Ge6 O1 [P3̄1m], at 5 GPa / GGA-PBEsol / average volume per atom: 16.1 Å3/atom
Pt2 Si2 Th1 [P4/nmm] / CHGNet 0.3.0 (machine-learned potential) / average volume per atom: 18.1 Å3/atom
Ga2TeS [Ima2], +1.5% biaxial strain in the (001) plane / GGA-PBE / average volume per atom: 26.5 Å3/atom
Al1 O4 P1 [P2₁] / GGA-PBE / average volume per atom: 16.2 Å3/atom [measured: Al1 O4 P1 (P3121): volume = 12.86 Å³/atom (diffraction)]
Sr4V3O10 [I4/mmm], +1% biaxial strain in the (001) plane / SevenNet-l3i5 (machine-learned potential) / average volume per atom: 13.0 Å3/atom
C49 HfSi₂ [Cmcm] / PET-MAD-S 1.6 (machine-learned potential) / average volume per atom: 16.1 Å3/atom [measured: volume = 16.23 Å³/atom (diffraction)]
Zr3GeO8 [I-42m], -0.8% biaxial strain in the (001) plane / PET-OMat-S (machine-learned potential) / average volume per atom: 11.1 Å3/atom [measured: unstrained Zr3GeO8 (I-42m): volume = 10.91 Å³/atom (diffraction)]
HfZr2TiO8 [I-4] / GGA-PBE / average volume per atom: 11.2 Å3/atom
Ge1 Sb2 Se2 Te2 [I4̄m2] / MACE-MPA-0 (machine-learned potential) / average volume per atom: 28.8 Å3/atom
Cd1 O3 Si1 [Imm2] / GGA-PBEsol / average volume per atom: 9.8 Å3/atom [measured: Cd1 O3 Si1 (P21/c): volume = 12.62 Å³/atom (293 K, diffraction)]
L10 PdZn [P4/mmm] / PET-OMat-S (machine-learned potential) / average volume per atom: 14.5 Å3/atom [measured: volume = 14.06 Å³/atom (diffraction)]
WTiSi2 [Pmc21] / GGA-PBE / average volume per atom: 14.5 Å3/atom